According to r2SCAN, a Zr_La center in MgLaCu2Al in #119 (substituted fraction x = 1/5) has a lattice constant a of 4.107 Å, a lattice constant c of 11.32 Å, a mean distance from the doped site to its 16 nearest neighbours of 3.261 Å and a change in volume per atom of -3.519 %.

According to HSE06, a Co_Cu center in Cu2Al2SSe3 in #5 (Co doping level: 12.5%) has a lattice constant a of 12.17 Å, a lattice constant b of 5.582 Å, a lattice constant c of 5.555 Å, a mean distance from the doped site to its 4 nearest neighbours of 2.431 Å and a change in volume per atom of 0.105 %.

At the r2SCAN+rVV10 level, Pd substituting for Bi (site 2 of 2) in SrBi2O4 in C2/m (1 in 8) shows a lattice constant a of 18.88 Å, a lattice constant b of 4.271 Å, a lattice constant c of 5.910 Å, a mean distance from the doped site to its 4 nearest neighbours of 1.987 Å and a change in volume per atom of -4.250 %.

According to r2SCAN, a Ni_Ir center in IrPt3 in #221 (substituted fraction x = 1/8) has a lattice constant a of 3.907 Å, a mean distance from the doped site to its 12 nearest neighbours of 2.749 Å and a change in volume per atom of -0.618 %.

At the r2SCAN level, a Ge_C center (site 1 of 3) in Zr6C5 in #12 (substituted fraction x = 1/15) shows a lattice constant a of 5.828 Å, a lattice constant b of 10.17 Å, a lattice constant c of 5.832 Å, a mean distance from the doped site to its 6 nearest neighbours of 2.530 Å and a change in volume per atom of 3.131 %.

According to r2SCAN+D3(BJ), BaPb2C2O6F2 in #166 has a lattice constant a of 5.158 Å and a lattice constant c of 23.34 Å. In experiments on it, a = 5.186, c = 23.488 Å (293 K, diffraction).

At the HSE06 level, O substituting for S in Li2CuAsS4 in I-42m (1 in 20) shows a lattice constant a of 5.330 Å, a lattice constant c of 10.80 Å and a change in volume per atom of -1.297 %.

According to r2SCAN, Bi2Fe4SO8 in #6 (widely separated impurity pair) (remark: not the ground state) has a lattice constant a of 8.543 Å, a lattice constant b of 6.179 Å, a lattice constant c of 8.450 Å and a shortest distance between the two S atoms of 4.744 Å.

According to r2SCAN, AgSnBi in #107 has a lattice constant a of 3.360 Å, a lattice constant c of 13.52 Å, a density of 9.472 g/cm³, a mean distance to the nearest neighbour of 3.063 Å and a shortest distance between two atoms of 3.019 Å.

At the r2SCAN level, Y12In3Al in #123 shows a lattice constant a of 4.842 Å and a lattice constant c of 19.38 Å.

According to PBEsol, MnRh2In in #123 (ε_biaxial = -1%, strain plane (001)) has a lattice constant a of 3.059 Å and a lattice constant c of 6.271 Å.

At the r2SCAN level, SrPdIn4 in #11 shows a lattice constant a of 4.580 Å, a lattice constant b of 7.551 Å and a lattice constant c of 8.874 Å.